First-principles data

## Ti₄S₂Te₅Se, two-dimensional (2D) nanosheet
PET-MAD-S 1.6 (machine-learned potential) results
remark: doubtful: the cell and its end members may not have kept one structure
energy of mixing from Ti2SSe3 and Ti2STe3 as such sheets: -1.849 meV/atom

## TaNbO5 [Pm], neutral Ta interstitial, 28-atom cell, from the pure elements
PBE results
remark: doubtful: it includes the strain energy of another functional's geometry
defect formation energy: 1.80 eV

## Ti₂NbCo₉ [Cmmm]
r2SCAN results
lattice constant a: 5.037 Å
lattice constant b: 15.11 Å
lattice constant c: 3.562 Å

## ScAg₂ (1 1 0) surface [I4/mmm], film thickness 12.6 Å
PBE results
work function: 4.04 eV

## α-PbO2-type SnO₂ (0 0 1) surface, film thickness 5.2 Å
HSE06@PBE results
calculated band gap: 2.43 eV
experiment: SnO2 (Pbcn): band gap = 3.74 eV (film, optical transmission)

## ordered CsI₀.₇₅Br₀.₂₅ [Pm3̄m]
PET-OMat-S (machine-learned potential) results
bulk modulus: 9 GPa

## In, (001) thin film, with a thickness of about 14 Å
PBEsol results
work function: 3.94 eV

## rhombohedral WS₂
rev-vdW-DF2 results
remark: doubtful
mean electron mass: 0.56 m_e